Calculated properties

Ag4CuAl5 (space group #187) by DFT (LDA) => ΔE_f -0.10 eV per atom
ScPb2TaO6 (space group #38), (010)-plane biaxial strain: +2.4% by DFT-PBEsol => calculated E_g^dir 2.959 eV
In6Te7 (space group #11), 6 GPa by MACE-MPA-0 (machine-learned potential) => volume 27.6 Å3/atom
Sn2ScTaO6 (space group Pmm2) by DFT (LDA) => average electron effective mass 0.32 m0
ordered In1.5Al0.5BP3 (space group #8) by DFT-PBE => volume 20.0 Å3/atom
SnSiGe2 (space group P-4m2) by DFT-PBEsol => volume 24.6 Å3/atom
CaTaSbO6 (space group #216) by LDA+U (remark: doubtful) => orientationally averaged effective hole mass (harmonic average) 1.374 m0
Li4PCl (space group #166), (0001)-plane biaxial strain: -3% by PET-OMat-S (machine-learned potential) => strain energy 8.815 meV per atom, direction-averaged in-plane stress σ_ip (positive for tension) -2.708 GPa
rocksalt scandium mononitride by DFT-PBE => volume 11.5 Å3/atom; vs lab value: volume = 10.94 Å³/atom (diffraction)
SrPbTi2O6 (space group #25), (010)-plane biaxial strain: -2.25% by CHGNet 0.3.0 (machine-learned potential) => strain energy 5.885 meV per atom, direction-averaged in-plane stress σ_ip (positive for tension) -3.292 GPa
AlBP2 (space group #12), 2 GPa by optB88-vdW => density of states within about 0.2 eV of the Fermi energy 0.263 states/eV per atom
FeCoPtNi (space group #10) by DFT-r2SCAN (remark: doubtful: it includes the strain energy of another functional's geometry) => ΔE_f -0.13 eV per atom